{"formula": "ScHf2Ti3N6", "sg": "C2/m", "xc": "DFT-r2SCAN", "resistivity times mean free path along worst axis [×10⁻¹⁶ Ω m²]": 11.0}
{"formula": "IrAsS", "sg": "Pca21", "xc": "DFT-r2SCAN", "quadrupole coupling size (S) [MHz]": 8.66, "highest NQR line (S) [MHz]": 4.34}
{"formula": "Ba2PdScO6", "sg": "Fm-3m", "xc": "DFT-r2SCAN", "mean Bader basin volume (Ba) [Å³]": 21.2, "mean Bader basin volume (Pd) [Å³]": 10.2, "mean Bader basin volume (Sc) [Å³]": 8.2, "mean Bader basin volume (O) [Å³]": 12.4}
{"formula": "C30H22Co2N4O10", "sg": "P-1", "xc": "r²SCAN+rVV10 shifted to the HSE06 gap", "refractive index at long wavelengths": 1.80, "electronic permittivity": 3.25, "refractive index at 589 nm": 1.85, "birefringence at long wavelengths": 0.277, "birefringence at 589 nm": 0.313, "Abbe number": 21}
{"formula": "MnZr(AsO4)2", "sg": "I-4m2", "xc": "r²SCAN+U", "bulk modulus [GPa]": 160}
{"formula": "SrIr2Zn5", "sg": "Immm", "xc": "DFT-r2SCAN", "bulk modulus [GPa]": 50}
{"formula": "Fe(AsF3)2(AsF6)2", "sg": "P21/c", "xc": "r²SCAN+U+rVV10", "electrons per atom (filled shells, Fe 3d)": 6.1, "band centre from the valence band top (filled shells, Fe 3d) [eV]": -3.23, "electrons per atom (filled shells, As 4s)": 1.1, "band centre from the valence band top (filled shells, As 4s) [eV]": -8.80, "electrons per atom (filled shells, As 4p)": 1.1, "band centre from the valence band top (filled shells, As 4p) [eV]": -6.26}
{"formula": "Zr2Co3Ga4", "sg": "Fmmm", "xc": "r²SCAN+SOC", "orbital moments (spins along b, Zr) [μB]": -0.003, "orbital moments (spins along a, Zr) [μB]": -0.003}
{"formula": "Ba4AsPO", "sg": "Cmcm", "xc": "r²SCAN+rVV10", "mean electron mass [electron masses]": 0.30}
{"formula": "C10H14O4", "sg": "C2", "xc": "r²SCAN+rVV10", "volume [Å³ per atom]": 8}
{"formula": "MgTiAg2", "sg": "Fm-3m", "xc": "DFT-r2SCAN", "states at the Fermi level [per eV per atom]": 0.55}
{"formula": "Ba7Sr2", "sg": "P-62m", "xc": "DFT-r2SCAN", "electrons per atom (filled shells, Ba 5p)": 6.0, "band centre from the Fermi level (filled shells, Ba 5p) [eV]": -14.68}
{"formula": "CaTcCl6", "sg": "C2/m", "xc": "r²SCAN+rVV10", "nearest neighbours (Tc–Cl) [Å]": 2.36, "nearest neighbours (Ca–Cl) [Å]": 2.75}
{"formula": "K2ThBr2Cl4", "sg": "I4/mmm", "xc": "r²SCAN+rVV10", "electron density of states mass [m_e]": 5.4, "effective density of conduction states at 300 K [per cm³]": 3.1e+20, "distance to the next conduction band [eV]": 0.22, "hole mass [m_e]": 2.3, "hole density of states mass [m_e]": 5.9, "effective density of valence states at 300 K [per cm³]": 3.6e+20}
{"formula": "FrTaTeO6", "sg": "P312", "xc": "DFT-HSE06", "calculated least direct gap [eV]": 3.72, "calculated band gap with spin-orbit coupling [eV]": 3.61, "calculated least direct gap with spin-orbit coupling [eV]": 3.61}
{"formula": "Ba4Mg3Au2", "sg": "C2/m", "xc": "DFT-r2SCAN", "nearest neighbours (Mg–Au) [Å]": 2.79, "nearest neighbours (Ba–Au) [Å]": 3.40}
{"formula": "TaAgAu2", "sg": "R3m", "xc": "DFT-r2SCAN", "calculated band gap [eV]": 0.0}
{"formula": "ZrTe5", "sg": "Cmcm", "xc": "DFT-HSE06", "calculated band gap [eV]": 0.0, "expt.": "band gap = 0.01 eV (orthorhombic Cmcm, single crystal, 2 K, magneto-optical transmission)"}
{"formula": "Zr2NbGe2", "sg": "P4/mbm", "xc": "DFT-r2SCAN", "interband ε2 (3 eV)": 15, "interband ε2 (5 eV)": 11}
{"formula": "Mn(OH)Cl", "sg": "Pnma", "xc": "r²SCAN+U+rVV10 shifted to the HSE06 gap", "refractive index at 589 nm (along a)": 1.79, "refractive index at 589 nm (along b)": 1.81, "refractive index at 589 nm (along c)": 1.79}
{"formula": "LuAuIn", "sg": "P-62m", "xc": "DFT-r2SCAN", "absorption of a small sphere in water (400 to 700 nm) [μm²/μm³]": 15, "absorption of a small sphere in water (700 to 1350 nm) [μm²/μm³]": 3.2}
{"formula": "MnCuZnGa", "sg": "Pmmm", "xc": "DFT-r2SCAN", "colour CIELAB (L*)": 81, "colour CIELAB (a*)": 1, "colour CIELAB (b*)": 4, "colour CIELAB (C*)": 4}
{"formula": "Mn4Pd5Pt", "sg": "C2/m", "xc": "DFT-r2SCAN", "states at the Fermi level [per eV per atom]": 0.34}
{"formula": "Rb2S2", "sg": "P-62m", "xc": "r²SCAN+rVV10", "energy of formation [eV per atom]": -1.1}